DFT results

tetragonal SRO (I4/mcm), (001) in-plane biaxial strain of +1%
functional: MACE-MPA-0 (machine-learned potential)
volume per atom: 12.7 Å³ per atom
experiment: unstrained SrRuO3 (Pnma): volume 12.08 Å³/atom (diffraction)

GeSi3 (P3m1), at 1 GPa
functional: SevenNet-l3i5 (machine-learned potential)
volume per atom: 21.0 Å³ per atom

TiCu3O4 (P2/m), at 4.5 GPa
functional: r²SCAN
volume per atom: 11.1 Å³ per atom

SrCaO2 (R-3m)
functional: rigid-ion Morse (force field)
volume per atom: 15.2 Å³ per atom

Sn3SiO8 (Immm), (001) in-plane biaxial strain of +1.5%
functional: GGA-PBE
volume per atom: 11.9 Å³ per atom

Ga3BP4 (R3m)
functional: SevenNet-l3i5 (machine-learned potential)
volume per atom: 18.2 Å³ per atom

BaCaHf2O6 (P4/mmm)
functional: r²SCAN
volume per atom: 14.1 Å³ per atom

YScInN3 (P3m1)
functional: PET-OMat-S (machine-learned potential)
volume per atom: 13.1 Å³ per atom

CaF2-type nickel disilicide, (110) in-plane biaxial strain of -0.8%
functional: GFN1-xTB (tight binding)
volume per atom: 14.9 Å³ per atom
experiment: unstrained NiSi2 (Fm-3m): volume 13.17 Å³/atom (diffraction)

Ho2SmMn2Si7 (Amm2)
functional: GGA-PBE
volume per atom: 17.3 Å³ per atom

LiCuH2 (P4/mmm)
functional: optB88-vdW
volume per atom: 7.5 Å³ per atom

CsInSeTe (Fmmm)
functional: GGA-PBE
volume per atom: 38.7 Å³ per atom

Ta2NbBiO10 (Pm)
functional: GGA-PBE
volume per atom: 14.9 Å³ per atom

SnGe2Sb2S6 (R3m)
functional: optB88-vdW
volume per atom: 24.5 Å³ per atom

Ca5Ge3H (I4/mcm)
functional: PET-OMAD-S (machine-learned potential)
volume per atom: 23.2 Å³ per atom

B2 FeCo
functional: GGA-PBEsol
volume per atom: 11.1 Å³ per atom
experiment: volume 11.66 Å³/atom (diffraction)

TiSi2O6 (C2)
functional: r²SCAN
volume per atom: 14.3 Å³ per atom

GeSi2N4 (P21/m)
functional: GGA-PBEsol
volume per atom: 11.3 Å³ per atom

Heusler LiAg2Sn
functional: PET-OMat-S (machine-learned potential)
volume per atom: 18.8 Å³ per atom
experiment: volume 17.90 Å³/atom (293 K, diffraction)

Ta4VC5 (R-3m), (0001) in-plane biaxial strain of -1%
functional: PET-OMat-S (machine-learned potential)
volume per atom: 10.7 Å³ per atom

V2O5 (vanadium pentoxide) (P-1)
functional: PBE+D3(BJ)
volume per atom: 13.3 Å³ per atom
experiment: V2O5 (Pmmn): volume 12.91 Å³/atom (diffraction)

PdPtNi2Si4 (Pm), +4.5% uniaxial strain parallel to [010]
functional: r²SCAN
volume per atom: 13.7 Å³ per atom

KLiNb2O6 (C2), (001) in-plane biaxial strain of +2.4%
functional: GGA-PBEsol
volume per atom: 14.4 Å³ per atom

HfZrC2 (R-3m)
functional: PET-OMAD-S (machine-learned potential)
volume per atom: 12.5 Å³ per atom